With rev-vdW-DF2, we obtain for PbSnO₃ (space group C2/m, no. 12) a mean atomic volume of 15.7 Å3/atom. As measured, PbSnO3 (Fd-3m) has a volume of 15.39 Å³/atom (diffraction).
Calculations on CsK₂Ag₃C₆ (space group C2/m, no. 12) with GW (G₀W₀@HSE06) yield a calculated bandgap of 4.73 eV.
With SCAN, we obtain for TiSn₃S₄Te₄ (space group C2, no. 5) (+1.5% isotropic strain within the (100) plane) an electronic density of states near the Fermi level (within about 0.4 eV) of 0.352 states/eV per atom.
With rev-vdW-DF2, we obtain for Sn₂As₂Se₅ (space group P-3m1, no. 164) (+1.5% shear, axes [1-100] and [0001]) a strain energy per atom of 0.628 meV/atom and a τ of 0.520 GPa.
With PBEsol+DMFT, we obtain for Cr₂Te₂ClI (space group Pmm2, no. 25) a largest lasting magnetic moment of any d shell in the paramagnetic regime of 3.531 μB and a largest unscreened (instantaneous) d-shell local moment of 3.713 μB.
Calculations on Sr₂CoB₂O₆ (space group C2/m, no. 12) (+3% biaxial strain in (001), no Poisson relaxation) with BEEF-vdW (remark: doubtful: the run may have ended in a false, metastable or unconverged electronic or spin state) yield an electronic density of states near the Fermi level (within about 0.4 eV) of 0.313 states/eV per atom and a DOS spin polarization near E_F of -98.55 %.
Calculations on CaRhSe₃ (space group Cmcm, no. 63) with r2SCAN yield a mean atomic volume of 21.0 Å3/atom.
Calculations on Ti₃Pt₃GeSi₂ (space group Imm2, no. 44) with r2SCAN yield a threshold energy for strong absorption (10 per micrometer) of 2.086 eV, an optical reflectance for 589 nm light of 55.03 %, an index of refraction at 589 nm of 6.699, an extinction coefficient at 589 nm of 0.565, an index of refraction at 193 nm of 1.938 and an extinction coefficient at 193 nm of 2.549.
Calculations on Cr₅Ge₃C (space group P6₃/mcm, no. 193) with PET-OMat-S (machine-learned potential) yield a mean atomic volume of 12.0 Å3/atom.
With MACE-MPA-0 (machine-learned potential), we obtain for Au₃TaTe₄ (space group P-42m, no. 111) (remark: doubtful: it relaxed to a cell whose proportions differ from the given one's by over 8%) a ΔE_f of -0.12 eV/atom.
Calculations on NiHgF6 (space group R-3) with r2SCAN yield a lattice constant a of 4.986 Å, a lattice constant c of 13.98 Å, a ρ_calc of 6.181 g/cm^3 and a nearest-neighbor distance averaged over all atoms of 1.850 Å.
With PET-OMat-S (machine-learned potential), we obtain for Hf₂TiVO₈ (space group Pmm2, no. 25) ([010] axis strained uniaxially by -0.8%) a strain energy per atom of 0.638 meV/atom and a stress along the uniaxial loading direction (positive for tension) of -1.951 GPa.
With PBEsol+DMFT, we obtain for TaTiRu2 (space group P4/mmm) a largest lasting magnetic moment of any d shell in the paramagnetic regime of 0.135 μB, a largest unscreened (instantaneous) d-shell local moment of 1.567 μB and a mass enhancement m*/m of 1.148.
With PET-OMAD-S+D3(BJ) (machine-learned potential), we obtain for InBr (space group Cmcm, no. 63) (-3% isotropic strain within the (010) plane) (remark: without LO-TO splitting) a maximum zone-center phonon frequency (no LO-TO splitting) of 107 1/cm.
With PBEsol, we obtain for Nb₂FeIr (space group P4/mmm, no. 123) a Hill-averaged Poisson ratio of 0.393, a longitudinal wave speed c_L in a polycrystal of 5.011 km/s, a S-wave velocity of the polycrystalline material of 2.105 km/s and an elastic-constant Debye temperature T_D of 288.5 K.
Calculations on Y2MnNi4P3 (space group P-4m2) with MS1 (remark: doubtful: it includes the strain energy of another functional's geometry) yield a ΔE_f of -0.85 eV/atom.